First-principles data

When CaF2 (Fm-3m) is measured, the surface energy is 0.45 J/m² (experimental). r2SCAN gives the (331) surface plane of calcium difluoride (CaF2) in Fm-3m an E_surf of 0.65 J m⁻².

Experiment gives Li3Nd2(BO3)3 (P21/c) a volume of 10.29 Å³/atom (diffraction). r2SCAN+rVV10 predicts that Li3Nd2(BO3)3 in P21/c has a volume per atom of 10.2 Å³/atom.

r2SCAN+rVV10 gives AlGe3O8(310) in Cmmm an E_surf of 1.10 J m⁻².

In experiments on GaN (P63mc), the thermal conductivity is 195 W/(m K) (300 K, handbook value). Boltzmann equation in PET-MAD, on a structure that the potential relaxed and DFT didn't gives wurtzite gallium mononitride in P63mc (temperature: 300, grain: 20) an orientationally averaged κph at room temperature from the BTE with MLIP force constants of 214.21 W/(m K), a highest principal lattice thermal conductivity at room temperature from the Peierls–Boltzmann equation with a machine-learned force field of 214.31 W/(m K), a smallest eigenvalue of κ_lat (ML potential, phonon BTE, T = 300 K) of 214.16 W/(m K), a κL,max/κL,min at room temperature (MLIP, BTE) of 1.00, an isotopically pure mean κL at room temperature (MLIP, BTE) of 290.81 W/(m K) and a MLIP-BTE average phonon linewidth normalized by frequency at room temperature of 0.17 %.

r2SCAN predicts that intermetallic BaAg8 in Cmcm has a frequency of the lowest-lying optical mode of 28 cm-1, a highest zone-centre vibrational wavenumber excluding the longitudinal-optical (LO) shift of 192 cm-1 and a frequency of Ba vibrating in phase with its periodic images of 56 cm-1.

In the lab, AgAsS2 (R-3) shows a volume of 21.44 Å³/atom (diffraction). r2SCAN+rVV10 gives AgAsS2 in R-3 a volume per atom of 21.2 Å³/atom.

AMSET without the carriers' screening of phonons (r2SCAN's bands fitted to HSE06's, with spin-orbit coupling) gives potassium tin antimonide (KSnSb) in P63mc (temperature: 600, bands: hse06, carriers: electrons, doping: 19) a Seebeck coefficient calculated with AMSET at 600 K and an electron concentration of 10¹⁹ cm⁻³ of -366 μV/K, an n-type PF_max at 600 K calculated with AMSET of 38.8 μW/(cm K²), a peak n-type thermoelectric power factor S²σ at 600 K along the most favorable axis, from AMSET of 43.4 μW/(cm K²), a ratio of the maximum n-type power factor along the best axis to the worst-axis power factor at the same carrier concentration (AMSET, 600 K) of 1.5 and a peak n-type ZT at 600 K with an assumed lattice thermal conductivity of 1.20.

r2SCAN+U predicts that Ni2GeO4 in Fd-3m (temperature: 300) has a four-phonon contribution to the total scattering rate of heat-carrying phonons at room temperature (BTE, r2SCAN+U) of 2.9 %, a MFP above which phonons contribute half of κL at room temperature from the Boltzmann transport equation with r²SCAN+U of 173.4 nm and an increase in κL for isotopically pure versus natural material at room temperature in r2SCAN+U of 3.4 %.

r2SCAN gives intermetallic LiPtAl2(111) in Fm-3m an E_surf of 1.27 J m⁻².

r2SCAN+rVV10 gives ordered Bi2Se1.5S1.5(010) in Pmc21 an E_surf of 0.47 J m⁻².

HSE06 gives thallium radium selenide (Tl4RaSe7) in Pc a calculated energy band gap of 1.07 eV.

Boltzmann transport at a constant relaxation time (r2SCAN's bands fitted to HSE06's, with spin-orbit coupling) predicts that silver copper gold oxide (Ag3Cu8AuO6) in C2/m (temperature: 600, bands: hse06, doping: 19) has a S (ne = 10¹⁹ cm⁻³, T = 600 K, constant τ) of -417 μV/K, an electron inertial (conductivity) effective mass at 600 K for n = 10¹⁹ cm⁻³ of 1.06 m_e, a Fermi surface complexity factor at an electron concentration of 10¹⁹ cm⁻³ and 600 K of 1.3, a power factor S²σ at optimal electron doping at 600 K for a relaxation time of 10 fs of 14.2 μW/(cm K²), an n-type PF_max (best axis, 600 K, τ = 10 fs) of 21.6 μW/(cm K²) and a thermoelectric power factor (PF) anisotropy ratio, best/worst axis, with electron doping optimized for the best axis (T = 600 K) of 2.1.

r2SCAN+rVV10 predicts that CaYZnGaAs2O2 in R3m has a shear elastic modulus of 37 GPa and a Young's modulus (Y) of 94 GPa.

r2SCAN, for the best-conducting or the mean polarisation predicts that intermetallic MnFeAl2 in Pmmm (remark: above a zero of ε1 at 0.59 eV that is too damped to count) has an energy of the lowest-lying plasmon mode for the most conducting or the mean polarization of 17.87 eV.

r2SCAN gives MgMo2N3 in P63/mmc a ρ of 7.24 g/cm3, an energy relative to competing phases of 52 meV atom⁻¹ and a N(EF) of 0.20 per eV per atom.

G0W0@r2SCAN gives bismuth antimonide (Bi2Sb) in I4/mmm (start: r²SCAN) a G0W0 quasiparticle lifetime of electrons 2 eV above the Fermi level of 13.5 fs, a λ_IMFP of electrons at an energy of 2 eV (G0W0) of 18.2 nm, a quasihole lifetime at 2 eV from one-shot GW of 11.2 fs, a hot-hole inelastic mean free path λh at 2 eV from one-shot GW of 11.0 nm and a λ_IMFP of electrons at an energy of 5 eV (G0W0) of 2.2 nm.